Simulation summary

- BaEu4Y [P4/mmm]: PBEsol length of lattice vector a 3.830 Å, lattice constant c 15.90 Å, density ρ 5.940 g/cm^3, ⟨dNN⟩ 3.663 Å
- SnGeSe2 [Cm]: revTPSS (remark: doubtful: it includes the strain energy of another functional's geometry) E_f -0.27 eV atom⁻¹
- orthorhombic AlMoTi₂N₂ [Imm2], under 4 GPa pressure: r²SCAN length of lattice vector a 4.097 Å, b-axis length 4.156 Å, lattice constant c 8.288 Å, density ρ 5.805 g/cm^3, ⟨dNN⟩ 2.002 Å, minimum first-shell distance around Ti 2.029 Å
- monoclinic PbTl₂HgCl₄ [C2/m]: PET-OMAD-S (machine-learned potential) Hill-averaged shear modulus GH 7.32 GPa, Young's modulus (Voigt–Reuss–Hill average) 19.48 GPa, Poisson's ratio (Voigt–Reuss–Hill average) 0.330, longitudinal acoustic velocity (polycrystalline average) 2.069 km s⁻¹, vt (polycrystal) 1.042 km s⁻¹, ΘD (elastic) 112.6 K
- tetragonal Ag₂Au₂Ca [I4/mmm]: HSE06 density of states within about 0.2 eV of the Fermi energy 0.311 states/eV per atom
- tetragonal Ca₄MgO₅ [I4/m]: HSE06 E_f -2.89 eV atom⁻¹
- tetragonal SnCdK₂S₄ [I4̄], under 0.5 GPa pressure: optB88-vdW theoretical band-gap energy 1.74 eV; vs measured: SnCdK2S4 (monoclinic) at ambient pressure: band gap 2.2 eV
- orthorhombic Ta₄Ti₄SiGe₃ [Amm2], (100) in-plane biaxial strain of +1.2%: PBEsol longest center-to-vertex distance in the Ge coordination polyhedron 2.778 Å, lattice strain perpendicular to the (100) planes -0.483 %
- rhombohedral CuCs₅SbAs [R3m]: PBEsol (remark: without LO-TO splitting) highest phonon wavenumber at q = 0 (without LO–TO splitting) 262 1/cm
- monoclinic Ga₁₁Al [Cm]: r2SCAN+SOC E_f 0.07 eV atom⁻¹
- monoclinic ZrHfSe₂Te₂ [Cm], (100) plane strained biaxially by +3%, remaining dimensions unchanged: rVV10 (remark: without LO-TO splitting) highest phonon wavenumber at q = 0 (without LO–TO splitting) 200 1/cm
- TiAl3-type Pd₃V, shear strain of +4.5% between the [100] and [001] directions: r2SCAN+rVV10 density of states within about 0.2 eV of the Fermi energy 0.815 states/eV per atom, Fermi velocity averaged over the Fermi surface 3.311 10⁵ m/s, spin polarisation in the vicinity of the Fermi level 42.78 %, maximum spin magnetic moment on a single atom 1.429 μB
- wurtzite CdO: PBEsol volume per atom 16.1 Å³ per atom; vs measured: CdO (Fm-3m): volume 12.94 Å³/atom (diffraction)
- cubic Pb₂Cs₂O₃ [I2₁3]: PBEsol static dielectric constant ε0 10.5
- tetragonal AgIrTi₂ [P4/mmm]: HSE06 (remark: without LO-TO splitting) highest phonon wavenumber at q = 0 (without LO–TO splitting) 302 1/cm
- tetragonal Y₃Sc₅N₈ [P4mm]: HSE06 theoretical band-gap energy 0.99 eV